According to Boltzmann equation in the hybrid HSE06, wurtzite-derived ZnSiN2 has a relative coherence contribution to the lattice thermal conductivity at room temperature (BTE, HSE06) of 0.41 %, a max/min LTC anisotropy at room temperature (DFT-HSE06 + BTE) of 1.19, a κL along the lowest-κL direction (HSE06, 300 K) of 50.8 W/(m K), an average phonon linewidth-to-frequency ratio at room temperature from the Boltzmann transport equation with HSE06 of 0.74 % and an average lattice thermal conductivity at room temperature from the Boltzmann transport equation (HSE06) of 55.52 W/(m K).
At the r2SCAN level, Na2SO4 [Fd-3m] shows an atomic volume of 11.2 Å3/atom. Experimentally, Na2SO4 (Cmcm) has a volume of 12.57 Å³/atom (diffraction).
At the r²SCAN+rVV10 level, InCdSbS [R3m] shows a r2SCAN BTE mean free path Λ50 at 50% thermal conductivity accumulation at room temperature of 123.8 nm and a τ_4ph⁻¹/τ_tot⁻¹ for heat-carrying modes (r2SCAN-BTE, T = 300 K) of 27.2 %.
According to r2SCAN, a (20-1)-oriented Al3AgAs2Te2 surface [Cm] (remark: may be polar) has a surface formation energy of 0.50 J/m2.
According to r²SCAN+rVV10, Ca2TeS [R3m] has a ΔEf of -1.82 eV atom⁻¹.
At the r²SCAN+rVV10 level, Hg2GeF6 [R3m] shows a net magnetic moment μ of 0.00 μB/atom.
According to r²SCAN, harmonic, NiRh2Zn3 [P-3m1] has a lowest zone-centre optical mode frequency calculated with r2SCAN (negative if imaginary) of 68 cm^-1, a highest q = 0 phonon frequency from the analytic part of the r2SCAN dynamical matrix of 250 cm^-1, a r2SCAN frequency of the softest cell-doubling mode (imaginary shown as negative) of 37 cm^-1, a phonon ω_min (r2SCAN, negative if imaginary, else 0) of 0 cm^-1, a highest frequency in the r²SCAN phonon dispersion of 267 cm^-1 and a mean phonon wavenumber at the r²SCAN level of 175 cm^-1.
According to HSE06, Bi2Te2O5(TeO3)2 [P21/c] has a static dielectric constant of 25.4.
At the HSE06 level, cubic spinel In2ZnO4 shows a calculated smallest valence-to-conduction band separation at the same k-point of 3.01 eV.
At the r2SCAN level, a (101)-oriented Sn5Cu3Ba2 surface [Ibam] shows a surface formation energy of 0.60 J/m2.
At the r2SCAN level, ZrNiCuZn [F-43m] shows a B0 of 147 GPa.
According to r2SCAN, RbBS2 [R-3c] has a B0 of 16 GPa.
At the r²SCAN, with independent particles level, NiAs-type VP shows an extinction coefficient k of the film at 193 nm of 2.17 and a 193 nm refractive index (RI) of the film of 1.83.
At the r2SCAN level, the (111) face of bridgmanite (MgSiO3) shows a surface formation energy of 1.15 J/m2.
According to PBEsol, with HSE06's band energies, ZnLaPO [P4/nmm] has an acoustic phonon contribution to electron resistivity (to the nearest 5%) of 15 %, an electron transport relaxation time τe of 27 fs, a mobility of electrons along the most favourable axis, calculated with full matrix elements of 230 cm2/V·s, an n-type Seebeck coefficient magnitude predicted by that model for 10¹⁸ carriers/cm³ of 300 μV K⁻¹, a conduction-band density-of-states mass from the HSE06 band structure of 0.32 m_0 and an electron mobility perpendicular to the c axis in a tetragonal, trigonal or hexagonal crystal of 230 cm2/V·s.
At the r2SCAN level, MnMgTe2 [R-3m] shows a B0 of 53 GPa.